First-principles data

According to AM05, tetragonal Fe₆ZnGe in #123 (biaxial ε∥ = +0.8%, (001) plane) has a density of states within about 0.2 eV of the Fermi energy of 0.499 states/eV per atom, a degree of spin polarisation around EF of -36.80 % and a largest local magnetic moment (spin contribution) of 2.454 μ_B.

According to PBEsol, rhombohedral Mg₂CdZnO₄ in #160 (+3% strain along the [0001] axis, no transverse cell relaxation) has an E_strained − E_unstrained of 7.925 meV/atom and a σ (uniaxial, tension positive) of 8.676 GPa.

At the PET-OMat-S (machine-learned potential) level, Ca2IrCuC in P4/mmm shows a volume per atom of 19.9 Å3/atom.

At the TASK level, tetragonal Cu₂CoI₄ in #121 shows a largest local magnetic moment (spin contribution) of 2.390 μ_B.

According to r2SCAN, rhombohedral TiSi₆C₇ in #160 has a computed Eg^dir of 1.725 eV.

At the vdW-DF-cx level, cubic Ba₃CaAu in #221 shows a K0 of 24 GPa.

According to r2SCAN, rhombohedral SrThCl₆ in #148 has a volume per atom of 32.8 Å3/atom.

At the PBEsol level, CuAlSe2 in P42/m shows a formation energy of -0.47 eV/atom.

According to PET-OMat-S (machine-learned potential), Ag5InSb in P4/mmm has a formation energy of 0.03 eV/atom.

At the PBEsol level, B20 RuGe (+1% strain along the [110] axis, no transverse cell relaxation) (remark: without LO-TO splitting) shows a highest-frequency Γ mode without LO–TO splitting of 299 cm^-1.

At the rev-vdW-DF2 level, SrWO4 in I41/a (on the lattice of BaWO4) shows a computed bandgap energy of 4.47 eV.

According to HSE06, triclinic KRb₃I₄Br₂Cl₂ in #1 has a transverse elastic wave velocity in the polycrystal of 1.026 km/s and a Debye temperature from elastic constants of 96.76 K.

At the HSE06+D3(BJ) level, rhombohedral In₃Te₄ in #166 (biaxial ε∥ = +1%, (0001) plane) shows a density of states within about 0.2 eV of the Fermi energy of 0.175 states/eV per atom, an E_strained − E_unstrained of 1.623 meV/atom and a mean in-plane stress σ∥ (positive = tensile) of 0.897 GPa.

According to TPSS, L12 Ni3Sn in Pm-3m has a density of states within about 0.2 eV of the Fermi energy of 0.694 states/eV per atom and an average Fermi velocity of 1.511 10⁵ m/s.

At the r2SCAN level, cubic ZrPt₂Zn in #225 shows a volume per atom of 16.6 Å3/atom.

Experiment gives Ta2Co (I4/mcm) a volume of 15.49 Å³/atom (diffraction). At the HSE06 level, Ta2Co in I4/mcm shows a volume per atom of 15.2 Å3/atom.

According to BEEF-vdW, triclinic CuC₂NH₂I in #2 (remark: doubtful) has an electron effective mass of 2.77 mₑ.

At the LDA (VWN) level, rhombohedral Sc₂Se₂Te in #166 shows an electron effective mass of 0.71 mₑ.

According to r2SCAN, monoclinic K₂ScSbTe₂S₂ in #10 has a ⟨ε∞⟩ of 7.763 and a static refractive index n(0) averaged over directions of 2.786.

According to SevenNet-l3i5 (machine-learned potential), tetragonal ZrTi₂CuO in #140 has a Voigt–Reuss–Hill shear modulus of 44.19 GPa, a Young's modulus E in the Hill approximation of 120.6 GPa, a C11 of 233.1 GPa, a C12 of 107.9 GPa, a C13 of 111.7 GPa and a C33 of 206.2 GPa.

At the r2SCAN level, orthorhombic TiSi₃C₄ in #38 (remark: doubtful) shows an electron effective mass of 0.56 mₑ.

At the sX-LDA level, tetragonal Rb₂AgNbO₄ in #82 shows a computed bandgap energy of 3.70 eV.

At the PBEsol level, tetragonal La₅YIn₂N₂ in #139 shows a formation energy of -0.94 eV/atom.

Experiment gives NaMgSb (P4/nmm) a volume of 27.57 Å³/atom (diffraction). According to BEEF-vdW, cubic NaMgSb in #216 has a volume per atom of 28.8 Å3/atom.